Simulation summary

## AgNCO (Cmcm, orthorhombic)
evGW0@PBEsol results
calculated energy band gap: 3.76 eV
measured: optical gap = 4.0 eV (optical)

## Cr2ZrSiC4 (P3m1, trigonal), in the unit cell of TiCr2SiC4
HSE06 results
calculated energy band gap: 0.00 eV

## cadmium monoxide (CdO) (P6_3/mmc, hexagonal)
HSE06 results
calculated energy band gap: 1.09 eV
measured: CdO (Fm-3m): optical gap = 2.3 eV (direct)

## antiperovskite MgCo3C (Pm-3m, cubic)
rVV10 results
calculated energy band gap: 0.00 eV

## AlNb2N (P6_3/mmc, hexagonal)
r2SCAN results
calculated energy band gap: 0.00 eV

## BiGaF6 (R-3), -1% biaxial strain in the (11-20) plane
PBE0+SOC results
remark: doubtful: the k-points may have missed a band edge, or a crossing of bands
calculated energy band gap: 6.34 eV

## CsFrBr2Cl2 (P-1, triclinic)
HSE06 results
calculated energy band gap: 3.76 eV

## Na3InP2 (Ibam)
HSE06 results
calculated energy band gap: 1.52 eV
measured: Na3InP2 (P21/c): band gap = 1.37 eV (powder, UV-Vis reflectance)

## TiSnPtS6 (R3), at 8 GPa
HSE06+D3(BJ) results
calculated energy band gap: 0.45 eV

## MnScGe (P-62m, hexagonal)
optB88-vdW results
calculated energy band gap: 0.00 eV

## InIrZrMg (F-43m, cubic), biaxial ε∥ = +1.5%, (001) plane
HSE06 results
calculated energy band gap: 1.06 eV

## In2Ru2LaB (P4/mmm, tetragonal)
HISS results
calculated energy band gap: 0.00 eV